r²SCAN predicts that Pd2InF8 (C2/m) (-1% uniaxial strain along [010]) has a longest distance from In to its first shell of neighbours of 2.083 Å and a mean transverse strain of 0.374 %.

PET-OMat-S (machine-learned potential) predicts that K2RbPS4 (I-42m) has a formation energy of -0.96 eV per atom.

rVV10 gives GeSb2Te4 (GST124) (R3m) ([1-100], [0001] shear strain component = +0.75%) (remark: without LO-TO splitting) a highest zone-center phonon of 171 cm⁻¹. In experiments on GeSb2Te4 (alloy, R-3m), the highest zone-centre phonon is 172.5 cm⁻¹ (film, Raman scattering at 633 nm).

HSE06 gives Ta2MoGa (P4/mmm) (remark: without LO-TO splitting) a highest zone-center phonon of 251 cm⁻¹.

r²SCAN predicts that MnPt2Ga (P4/mmm) (remark: not the ground state) has a lowest optical phonon at the zone centre (negative if imaginary) of 70.17 cm⁻¹.

r²SCAN predicts that ordered ZnS0.6Te0.4 (Imm2) has a formation energy of -0.77 eV per atom.

r2SCAN+rVV10 gives VWSe2Te2 (P-6m2) a lowest optical phonon at the zone centre (negative if imaginary) of 21.44 cm⁻¹.

vdW-DF-cx gives MnPtBr6 (R-3) a largest spin moment on one atom of 4.063 μB.

PBEsol predicts that zircon-type yttrium orthovanadate has a shear modulus (Hill average) of 50.70 GPa, a Young's modulus (Hill average) of 135.5 GPa, an elastic constant C11 of 248.2 GPa, an elastic constant C12 of 50.68 GPa, an elastic constant C13 of 87.28 GPa and an elastic constant C33 of 316.2 GPa. Measurements on it find a Young's modulus of 133 GPa, a C11 of 244.5 GPa (zircon, 300 K, ultrasonic), a C12 of 48.9 GPa, a C13 of 81.2 GPa and a C33 of 313.7 GPa (zircon, 300 K, ultrasonic).

TM gives CdY3N (Pm-3m) a formation energy of -0.93 eV per atom.

HISS gives Ba2PbV6O18 (C222) an electron effective mass of 2.70 electron masses.

BEEF-vdW predicts that beta-As2Te3 (R-3m) has a calculated band gap of 0.28 eV. In experiments on As2Te3 (C2/m), the band gap is 1.0 eV (298 K).

r²SCAN predicts that NaNCO (R3m) (under an applied pressure of 2.5 GPa) has a lattice constant a of 3.436 Å, a lattice constant c of 15.03 Å, a density of 2.108 g/cm³, a mean distance to the nearest neighbour of 1.490 Å, a shortest distance from O to its first shell of neighbours of 1.224 Å and a longest distance from O to its first shell of neighbours of 1.224 Å. Experimentally, NaNCO (F5_1 type, R3m) at ambient pressure has a density of 1.937 g/cm³. Experimentally, NaNCO (R3m) at ambient pressure has a = 3.576, c = 15.1 Å.

HSE06 predicts that CeSeH (P6_3/mmc) (remark: doubtful: it includes the strain energy of another functional's geometry) has a formation energy of -1.85 eV per atom.

PBEsol gives Cu2HgGeS2Se2 (C2) a formation energy of -0.29 eV per atom.

r²SCAN gives InB3N4 (P-4m2) a formation energy of -0.55 eV per atom.

AM05 predicts that Mg4ScAg (P4/mmm) (remark: without LO-TO splitting) has a highest zone-center phonon of 253 cm⁻¹.

r²SCAN predicts that Co2FeSi (Fm-3m) ((001) biaxial strain, ε = +0.75%) has a lowest optical phonon at the zone centre (negative if imaginary) of 259.5 cm⁻¹.

SOGGA predicts that Nb5VMo2 (C2) has a volume of 16.3 Å³ per atom.

BEEF-vdW gives Mg4Co (I4/m) a formation energy of 0.05 eV per atom.

LDA gives Hf2MoN (Immm) a volume of 15.3 Å³ per atom.

PBEsol predicts that Ba2GaO3Cl (P4/nmm) (on the lattice of Ba2InO3Cl) (remark: without LO-TO splitting) has a highest zone-center phonon of 615 cm⁻¹.

r²SCAN gives Ba3Hf2PbO9 (P-3m1) (remark: doubtful: two programs disagree under PBEsol) a static dielectric constant of 34.6.

r²SCAN predicts that Ti4Co7Ni (P2/m) (under an applied pressure of 5 GPa) (remark: without LO-TO splitting) has a highest zone-center phonon of 406 cm⁻¹.

PBEsol predicts that Hf4CuC2S (P-6m2) has a formation energy of -0.94 eV per atom.

PBEsol predicts that In3ScO6 (R-3) (constrained to the Y3ScO6 lattice) (remark: without LO-TO splitting) has a highest zone-center phonon of 581 cm⁻¹.

rVV10 predicts that ordered HfS0.5Se0.5Te (Pm) has a density of states within about 0.2 eV of the Fermi level of 0.173 states/eV per atom, a shear modulus (Hill average) of 19.91 GPa, a Young's modulus (Hill average) of 49.39 GPa and a Poisson's ratio (Hill average) of 0.240.

BEEF-vdW predicts that ordered Hf0.75Zr0.25Cl2 (R3m) has an elastic constant C33 of 30.60 GPa, an elastic constant C44 of 4.41 GPa, a highest zone-centre vibration of the computed cell of 315.6 cm⁻¹, an energy of mixing from ZrCl2 and HfCl2 in the R3m structure of -0.144 meV/atom and a Poisson's ratio (Hill average) of 0.258.

SOGGA11 gives BaScZn4 (Pmmm) a volume of 23.7 Å³ per atom.

HSEsol gives Sr2NbO4 (I4/mmm) (-1% uniaxial strain along [110]) (remark: without LO-TO splitting) a highest zone-center phonon of 650 cm⁻¹.

optB86b-vdW predicts that ordered In0.25Ga0.75P0.25Sb0.75 (Cm) has a density of states within about 0.2 eV of the Fermi level of 0.416 states/eV per atom.

SCAN+rVV10 gives double perovskite Sr2AlTaO6 (Fm-3m) a formation energy of -3.48 eV per atom.